cubic rubidium hexaiodoplatinate(IV), (111) face, 19.3 Å thick film; LDA; calculated band gap: 0.33 eV [experimental value: bulk Rb2PtI6 (Fm-3m): optical gap = 1.33 eV (powder)]
SrCaHfGeO$_6$ (No. 216); PBE; volume: 12.5 Å3/atom
MgScAlO$_4$ (No. 160), (11$\bar{2}$0) face, 6.5 Å thick film; MACE-MPA-0+D3(BJ) (machine-learned potential); surface energy σ: 1.49 J m-2
NiAl2 (Immm), (001) surface, 4.0 Å film; LDA; DOS within ~0.2 eV of E$_F$: 0.711 states/eV per atom
Hf$_3$ZrCN (No. 38), (010) face, 3.8 Å thick film; PBE; DOS within ~0.2 eV of E$_F$: 0.944 states/eV per atom
MgCrO4 (I41/amd), (110) surface, 7.0 Å film; r²SCAN (remark: doubtful); ionization potential (IP): 7.92 eV
MgHgZn$_2$S$_4$ (No. 6); HSE06@PBE; calculated band gap: 2.22 eV
RuCoNiAl (No. 216), neutral Ni$_\text{Co}$, cell size N$_{atoms}$ = 32; MS2; DOS within ~0.4 eV of E$_F$: 0.651 states/eV per atom; spin polarization around the Fermi energy: 11.52 %; total spin magnetic moment of the cell: 16.99 Bohr magnetons; maximum spin magnetic moment on a single atom: 1.310 Bohr magnetons